compound & symmetry & system & theory & remark & result & experimental value \\
\hline
TaNiAl$_{2}$ & - & (110) film, approximately 8 Å thick, indexed in the ordered unit cell, with Ti on the outermost Al sites & r2SCAN meta-GGA & - & DOS within ~0.2 eV of E$_{F}$ 0.753 states/eV per atom & - \\
FrK$_{2}$NbO$_{4}$ (100) surface & I$\bar{4}$2m, No. 121 & 9.7 Å thick & PET-MAD-S 1.6 (machine-learned potential) & - & surface energy σ 0.4 J/m² & - \\
Pd$_{3}$InSn$_{2}$ & Cmcm, No. 63 & - & PET-OMAD-S (machine-learned potential) & without LO-TO splitting & ω$_{max}$(Γ) 224 cm-1 & - \\
Ca2PdCuAl4 & Amm2 & - & MACE-MPA-0 (machine-learned potential) & without LO-TO splitting & ω$_{max}$(Γ) 304 cm-1 & - \\
BaSrGeAs$_{2}$ & P2$_{1}$, No. 4 & - & r2SCAN meta-GGA & - & electron effective mass 0.52 m_0 & - \\
MgAu$_{5}$Ag$_{2}$ & C2/m, No. 12 & Cd replacing Mg (Cd$_\text{Mg}$), 1 out of 4 & r2SCAN+SOC & doubtful: it includes the strain energy of another functional's geometry & ΔE$_{sub}$ 1.1 eV & - \\
Sc$_{3}$AlN$_{4}$ (001) surface & Pmmn, No. 59 & 12.3 Å thick & r2SCAN meta-GGA & - & CBM depth below vacuum 2.5 eV & - \\
MnNiSTe & R3m, No. 160 & - & DFT-LDA & - & DOS within ~0.2 eV of E$_{F}$ 0.582 states/eV per atom; mean carrier speed at the Fermi energy 3.457 10⁵ m/s; spin polarisation in the vicinity of the Fermi level 36.22 %; largest single-site spin moment (m$_{max}$) 3.462 Bohr magnetons & - \\
CaPtZn$_{3}$ (110) surface & Cmcm, No. 63 & 20.5 Å thick & HSE06 hybrid DFT & doubtful: it includes the strain energy of another functional's geometry & surface energy σ 1.0 J/m² & - \\
A15 Mo3Ge & Pm-3n & Al substituting for Ge, 25% Al & r2SCAN+rVV10 & - & DOS within ~0.4 eV of E$_{F}$ 0.477 states/eV per atom & - \\
Zr$_{2}$PdGa (110) surface & P4/mmm, No. 123 & 6.4 Å thick & WC & - & DOS within ~0.2 eV of E$_{F}$ 0.910 states/eV per atom & - \\
ZrTiSe$_{4}$ & P2/m, No. 10 & Ce replacing Zr (Ce$_\text{Zr}$), 1 out of 4 & r2SCAN meta-GGA & doubtful: it includes the strain energy of another functional's geometry & ΔE$_{sub}$ -0.2 eV & - \\
Ag$_{4}$Zn$_{3}$ & I4/mmm, No. 139 & - & HISS & - & computed band gap 0.0 eV & - \\
ScRh$_{2}$CoB & P4/mmm, No. 123 & neutral Rh-on-B antisite (Rh$_\text{B}$), 30-atom supercell, elemental reference states & HSE06 hybrid DFT & doubtful: it includes the strain energy of another functional's geometry & defect formation energy 2.6 eV & - \\
strontium tungstate (SrWO$_{4}$) & P2/c, No. 13 & - & DFT-LDA & doubtful: it includes the strain energy of another functional's geometry & heat of formation -2.9 eV per atom & SrWO4 (I41/a): formation enthalpy -1639 kJ/mol (298 K, Barin's thermochemical tables) \\
alpha-PbO2-type magnesium fluoride (010) surface & - & 8.3 Å thick & r2SCAN meta-GGA & - & ionization potential (IP) 9.0 eV & - \\
HfCu$_{2}$Si$_{2}$ & I4/mmm, No. 139 & - & PET-MAD-S 1.6 (machine-learned potential) & - & heat of formation -0.4 eV per atom & - \\
TiTa$_{2}$Mo (010) surface & Immm, No. 71 & 6.9 Å thick & DFT-LDA & - & WF 4.9 eV & - \\
L12 PtNi$_{3}$ & - & Pd replacing Ni (Pd$_\text{Ni}$), 1 out of 24 & r2SCAN+rVV10 & - & DOS within ~0.4 eV of E$_{F}$ 1.129 states/eV per atom; spin polarisation in the vicinity of the Fermi level -71.45 %; total magnetic moment per cell 23.03 Bohr magnetons; largest single-site spin moment (m$_{max}$) 0.927 Bohr magnetons & - \\
In3Ga2Al3As8 & Cm & Sn substituting for Ga (site 1 of 2), 1 in 6 & OFR2 & - & computed energy gap between occupied and unoccupied states 0.000 eV & - \\
Zr$_{4}$NbPd$_{3}$ & - & (110) film, film thickness ~7 Å & HSE06 hybrid DFT & - & DOS within ~0.2 eV of E$_{F}$ 0.938 states/eV per atom & - \\
HfZr$_{2}$Ti$_{3}$N$_{6}$ & P2/m, No. 10 & C replacing N (C$_\text{N}$) (next to 4 Ti and 2 Zr), 1 out of 12 & r2SCAN meta-GGA & - & ΔE$_{sub}$ 1.4 eV & - \\
La2Y2Lu2O9 & P-3m1 & Zr substituting for Y, 1 in 6 & HSE06 hybrid DFT & - & computed largest gap near E$_{F}$ 3.703 eV; computed energy gap between occupied and unoccupied states 1.181 eV; total magnetic moment per cell 1 Bohr magnetons; largest single-site spin moment (m$_{max}$) 0.051 Bohr magnetons & - \\
SrB$_{2}$MnO$_{6}$ & R$\bar{3}$, No. 148 & neutral B-on-Mn antisite (B$_\text{Mn}$), 40-atom supercell, elemental reference states & r2SCAN meta-GGA & - & defect formation energy 3.1 eV & - \\